Simulation summary

Ca5Se4Te (space group I4/m) / PET-OMat-S+D3(BJ) (machine-learned potential) (remark: without LO-TO splitting) / maximum zone-center phonon frequency (no LO-TO splitting) 242 cm^-1
ScGaWO6 (space group P-31c), in the unit cell of ScInWO6 / GGA-PBEsol (remark: without LO-TO splitting) / maximum zone-center phonon frequency (no LO-TO splitting) 732 cm^-1
rock-salt GaN (space group Fm-3m), +1.5% biaxial strain in the (110) plane / r²SCAN (remark: without LO-TO splitting) / maximum zone-center phonon frequency (no LO-TO splitting) 240 cm^-1; vs measured: unstrained GaN (F-43m): highest zone-centre phonon 552 cm⁻¹
YNbO4 (space group P2/c) / r²SCAN (remark: without LO-TO splitting) / maximum zone-center phonon frequency (no LO-TO splitting) 805 cm^-1; vs measured: YNbO4 (M fergusonite (monoclinic), C2/c): highest zone-centre phonon 832 cm⁻¹ (Raman-active modes only, Raman spectroscopy)
Al4As3Sb (space group P-4m2) / PET-OMAD-S (machine-learned potential) (remark: without LO-TO splitting) / maximum zone-center phonon frequency (no LO-TO splitting) 368 cm^-1
Ta2VCo2Mo (space group C2/m) / r²SCAN (remark: without LO-TO splitting) / maximum zone-center phonon frequency (no LO-TO splitting) 342 cm^-1
Rb2TeO3 (space group P321) / r2SCAN+D3(BJ) (remark: without LO-TO splitting) / maximum zone-center phonon frequency (no LO-TO splitting) 773 cm^-1
HfSn2 (space group Cmcm), -2.25% biaxial strain parallel to (001), zero out-of-plane strain / MACE-MPA-0 (machine-learned potential) (remark: without LO-TO splitting) / maximum zone-center phonon frequency (no LO-TO splitting) 195 cm^-1
FrCs3I4 (space group Cmmm), in the unit cell of FrCs3Br4 / N12 (remark: without LO-TO splitting) / maximum zone-center phonon frequency (no LO-TO splitting) 89 cm^-1
MoNi2 (space group Fd-3m), in the unit cell of NbNi2 / PET-OMat-S (machine-learned potential) (remark: without LO-TO splitting) / maximum zone-center phonon frequency (no LO-TO splitting) 375 cm^-1
rutile SnO2 (space group P42/mnm), -2% [001] uniaxial strain / rigid-ion Morse (force field) (remark: without LO-TO splitting) / maximum zone-center phonon frequency (no LO-TO splitting) 862 cm^-1; vs measured: unstrained SnO2 (rutile, P42/mnm): highest zone-centre phonon 776 cm⁻¹ (B2g Raman)
Ba2ZnH6 (space group P-3m1) / GGA-PBEsol (remark: without LO-TO splitting) / maximum zone-center phonon frequency (no LO-TO splitting) 1200 cm^-1
NiGeO3 (space group R3c), in the unit cell of NiSnO3 / GGA-PBEsol (remark: without LO-TO splitting) / maximum zone-center phonon frequency (no LO-TO splitting) 530 cm^-1
CoWN2 (space group P63mc) / PET-OMat-S (machine-learned potential) (remark: not the ground state; without LO-TO splitting) / maximum zone-center phonon frequency (no LO-TO splitting) 752 cm^-1
MgPb5SSe5 (space group P2/m), +4.5% biaxial strain in the (001) plane, other dimensions held / GGA-PBEsol (remark: without LO-TO splitting) / maximum zone-center phonon frequency (no LO-TO splitting) 191 cm^-1
BaYAgSe3 (space group Cmcm) / GGA-PBEsol (remark: without LO-TO splitting) / maximum zone-center phonon frequency (no LO-TO splitting) 194 cm^-1